Simulation summary

CaGa2Ge2Sr2 (space group Immm), (0 1 0) face, film thickness 6.9 Å by r²SCAN+SOC (remark: doubtful: it includes the strain energy of another functional's geometry) -> surface energy 0.97 J/m²
Fe2MnNi2 (space group P4/mmm), (1 1 0) face, film thickness 3.5 Å by PBEsol -> work function 4.61 eV
Ag2In2GeO6 (space group C2/m) by SevenNet-0 (machine-learned potential) -> volume 15.5 Å³ per atom
NbS10W4 (space group Cm), neutral S vacancy (site 3 of 10), 30 atoms per supercell by r²SCAN+D3(BJ) -> mean outward shift of the defect site's first shell of neighbours -0.019 Å, largest shift of a host atom 0.123 Å
Cr2Nb2V3 (space group C2/m) by r2SCAN -> density 7.473 g/cm³, mean distance to the nearest neighbour 2.546 Å, lattice constant a 9.455 Å, lattice constant b 3.016 Å, lattice constant c 6.990 Å, β of the conventional cell 99.26 °
Ba2TiO4 (space group P21/c), Bi substituting for Ba (8-fold site), 1 in 8 by DD-r²SCANH (remark: doubtful: the result may have an error that comes from the set-up or the analysis) -> computed widest gap near the Fermi level 3.067 eV
Al5Ni2TaTi2 (space group P4/mbm), (1 0 0) face, film thickness 4.3 Å by EAM (force field) -> surface energy 1.22 J/m²
bridgmanite (MgSiO3) (space group Pnma), Te substituting for Mg, 1 in 8 by HSE12s -> computed widest gap near the Fermi level 3.430 eV, computed gap between filled and empty levels 3.430 eV; vs measured: undoped MgSiO3 (enstatite, Pbca): band gap = 8.8 eV (300 K, normal-incidence specular reflectance)
SrPdRhGe2 (space group I-4m2), neutral Ge-on-Pd antisite, 25-atom cell, from the pure elements by r²SCAN+rVV10 -> formation energy 1.47 eV
Pd13Tl9 (space group P-3m1) by r2SCAN -> lattice constant a 9.057 Å, lattice constant c 5.714 Å; vs measured: a = 8.958, c = 5.623 Å (diffraction)
quadruple perovskite Cr4Cu3LaO12, substitutional Cl impurity at the O site, sublattice concentration 1/24 by PBEsol -> density of states within about 0.4 eV of the Fermi level 0.387 states/eV per atom, spin polarisation near the Fermi level 78.25 %, net spin moment of the cell 13 μB, largest spin moment on one atom 1.869 μB
STeW (space group R3m), isolated sheet, 2L by rVV10 (remark: doubtful) -> ionization energy 3.69 eV
IrRh5Co8 (space group C2) by HSE06 (remark: doubtful: it includes the strain energy of another functional's geometry) -> energy of mixing from Ir3Co4 and Rh3Co4 in the Imm2 structure -4.484 meV/atom
BaBi2Li4 (space group R-3m), (10-10) face, film thickness 5.6 Å by r2SCAN (remark: doubtful: the cells may differ in a second way, such as a distortion that only some of them made, so their differences needn't come from the stated change) -> surface energy 0.57 J/m²
InIrNb (space group P-62m) by PET-OMat-S (machine-learned potential) -> shear modulus (Hill average) 68.14 GPa, Young's modulus (Hill average) 181.7 GPa, elastic constant C11 286.2 GPa, elastic constant C12 173.2 GPa, elastic constant C13 106.7 GPa, elastic constant C33 292.2 GPa
IrMgScZr (space group F-43m), (1 1 0) face, film thickness 4.7 Å by HSE06 -> computed band gap 0.00 eV
Br6GeTlY (space group P312) by PBEsol -> elastic Debye temperature 115.0 K
HfSbY (space group P4/nmm), neutral Y antisite on the Hf site, 24-atom supercell, referenced to the pure elements by MS-B86bl (remark: doubtful: it includes the strain energy of another functional's geometry) -> formation energy 0.10 eV
Al2BaO9SnSr2 (space group P-3m1) by LAK (remark: doubtful: it includes the strain energy of another functional's geometry) -> energy of mixing from Sr3Al2SnO9 and Ba3Al2SnO9 in the P-3m1 structure 9.807 meV/atom
Hf3ZrSe6Te2 (space group Cm), sheet, 1 layer by HISS+SOC -> computed band gap 0.71 eV
GaNi2Zr, slab cut parallel to the (110) plane, about 8 Å thick, with aluminum in place of the outermost gallium by HSE06 -> computed band gap 0.00 eV
Sc2NS (space group P63/mmc) by PBEsol -> elastic constant C33 305.8 GPa, elastic constant C44 121.7 GPa, Poisson's ratio (Hill average) 0.207, longitudinal speed of sound in a polycrystal 8.593 km/s, transverse speed of sound in a polycrystal 5.222 km/s, elastic Debye temperature 713.6 K
SrCa2Zn2Si2 (space group R-3m) by HSE12s -> density of states within about 0.2 eV of the Fermi level 0.257 states/eV per atom
GeNa2O4Zn (space group Pc), substitutional N impurity at the O site (site 1 of 4), sublattice concentration 1/16 by HSE06 -> lattice constant a 5.407 Å, lattice constant b 5.625 Å, lattice constant c 8.914 Å, mean distance from the doped site to its 2 nearest neighbours 1.898 Å, change in volume per atom 0.866 %
Be2La2O5 (space group C2/c), substitutional P impurity at the O site (site 3 of 4), sublattice concentration 1/20 by r²SCAN+D3(BJ) -> net spin moment of the cell 1 μB, largest spin moment on one atom 0.341 μB
AsITe (space group C2/m), substitutional Se impurity at the As site, sublattice concentration 1/12 by HSE06+D3(BJ) (remark: doubtful) -> computed widest gap near the Fermi level 0.329 eV
Ca2S4Sn (space group Pbam), (1 0 0) face, film thickness 14.1 Å by r²SCAN+D3(BJ) -> surface energy 1.08 J/m²
InTeS2 (space group R-3m), (10-10) surface, 5.4 Å film by PET-OMAD-S (machine-learned potential) -> surface energy 0.41 J/m²
PdNi4In (space group F-43m) by r2SCAN -> density of states within about 0.4 eV of the Fermi level 1.053 states/eV per atom
MgO (space group P6_3mc) by MACE-MPA-0 (machine-learned potential) -> volume 12.2 Å³ per atom; vs measured: MgO (Fm-3m): volume = 9.34 Å³/atom (diffraction)
Al3Hf12Mg (space group P4/mmm), neutral Hf vacancy (site 2 of 5), 32-atom supercell, referenced to the pure elements by PBEsol -> formation energy 2.13 eV
TaW3S4Se4 (space group Imm2) by LDA -> density of states within about 0.4 eV of the Fermi level 0.291 states/eV per atom